{"formula": "Sr₂Ni₂Ru₂Si₃Ge", "sg": "C2", "case": "biaxial ε∥ = -0.75%, (001) plane", "xc": "DFT-PBEsol", "lowest optical phonon at the zone centre (negative if imaginary) [cm⁻¹]": 113.3}
{"formula": "BaSiTe₃", "sg": "P1̄", "xc": "DFT-r2SCAN", "lattice constant a [Å]": 5.807, "lattice constant b [Å]": 8.057, "lattice constant c [Å]": 8.214, "density [g/cm³]": 4.851, "mean distance to the nearest neighbour [Å]": 2.708}
{"formula": "NiPt₂Cu", "sg": "Pmmm", "xc": "DFT-PBEsol", "energy of formation [eV per atom]": -0.09}
{"formula": "SrZrN₂", "sg": "P4/nmm", "case": "using the SrTiN₂ cell parameters", "xc": "DFT-r2SCAN", "lowest optical phonon at the zone centre (negative if imaginary) [cm⁻¹]": 117.7}
{"formula": "CsIrSe₂", "sg": "P6₃/mmc", "xc": "WC", "hole mass (harmonic mean over directions) [m_e]": 0.733}
{"formula": "Zr₃Al", "sg": "Pmmn", "xc": "TM", "remark": "doubtful: the average over energy may be far from the value at the Fermi level itself, and can even change the other way", "density of states within about 0.2 eV of the Fermi level [states/eV per atom]": 0.905}
{"formula": "SrPd₄O₈", "sg": "R3̄m", "xc": "DFT-r2SCAN", "remark": "without LO-TO splitting", "top optical phonon [cm⁻¹]": 555}
{"formula": "BaAu₂Sn₂", "sg": "I4/mmm", "xc": "DFT-r2SCAN", "volume [Å³ per atom]": 26.5, "experimental value": "BaAu2Sn2 (P4/nmm): volume = 25.76 Å³/atom (273 K, diffraction)"}
{"formula": "LaAgZn₂", "sg": "R3̄m", "xc": "DFT-PBEsol", "bulk modulus [GPa]": 67}
{"formula": "chalcopyrite CdSnAs₂", "sg": "I4̄2d", "xc": "DFT-r2SCAN", "shear modulus (Hill average) [GPa]": 25.68, "Young's modulus (Hill average) [GPa]": 66.74, "elastic constant C11 [GPa]": 77.87, "elastic constant C12 [GPa]": 44.17, "elastic constant C13 [GPa]": 44.77, "elastic constant C33 [GPa]": 75.84, "experimental value": "Young's modulus = 75 GPa"}
{"formula": "BaSr₂In₃Sn₃H₃", "sg": "R3", "xc": "DFT-r2SCAN", "hole mass (harmonic mean over directions) [m_e]": 0.089, "highest zone-centre vibration of the computed cell [cm⁻¹]": 1120, "energy of mixing from BaInSnH and SrInSnH in the P3m1 structure [meV/atom]": 0.502}
{"formula": "RbCsSc₂Se₄", "sg": "P6̄m2", "xc": "GW (G₀W₀@PBEsol)", "calculated smallest direct gap [eV]": 3.377}
{"formula": "CaAg₂SnSe₄", "sg": "I4̄", "xc": "DFT-PBEsol", "energy of formation [eV per atom]": -0.57}
{"formula": "ordered Mg₀.₅Cd₀.₅O", "sg": "R3̄m", "case": "biaxial ε∥ = +2%, (0001) plane", "xc": "rev-vdW-DF2", "volume [Å³ per atom]": 11.7}
{"formula": "TaMoAs₂", "sg": "Imm2", "xc": "PBEsol+DMFT", "largest lasting moment of a d shell in the paramagnet [μB]": 0.050, "largest instantaneous moment of a d shell [μB]": 1.755, "mass enhancement of the quasiparticles": 1.060}
{"formula": "Lu₂BiSbO₈", "sg": "C2", "xc": "BLYP", "calculated smallest direct gap [eV]": 1.188}
{"formula": "Ta2TiCo9", "sg": "P-3m1", "case": "-1.5% biaxial strain in the (0001) plane", "xc": "DFT-r2SCAN", "lowest optical phonon at the zone centre (negative if imaginary) [cm⁻¹]": 111.2}
{"formula": "Fe₄HfSi₃", "sg": "P4/mmm", "case": "biaxial ε∥ = -1%, (001) plane", "xc": "DFT-PBEsol", "energy relative to the unstrained cell [meV/atom]": 3.193, "mean in-plane stress, positive in tension [GPa]": -4.423}
{"formula": "Rb2GeF4Br2", "sg": "I4/mmm", "xc": "r2SCAN+SOC", "energy of formation [eV per atom]": -2.44}
{"formula": "TiTaCo2Si2", "sg": "Amm2", "case": "-3.6% biaxial strain in the (010) plane", "xc": "DFT-r2SCAN", "remark": "without LO-TO splitting", "top optical phonon [cm⁻¹]": 437}
{"formula": "K₂ThCu₂S₄", "sg": "C2/m", "xc": "DFT-PBEsol", "remark": "doubtful", "static permittivity": 11.6}
{"formula": "VW₂MoSi₈", "sg": "Cmmm", "xc": "DFT-r2SCAN", "electron-phonon coupling constant λ": 0.196, "electrons' mean free path at 300 K [nm]": 11.32}
{"formula": "RbBa₂TaO₅", "sg": "Immm", "case": "biaxial ε∥ = +0.8%, (010) plane", "xc": "GW (G₀W₀@HSE06)", "calculated band gap [eV]": 4.99}
{"formula": "ZnCuAl", "sg": "Ama2", "xc": "r2SCAN+SOC", "density of states within about 0.2 eV of the Fermi level [states/eV per atom]": 0.128}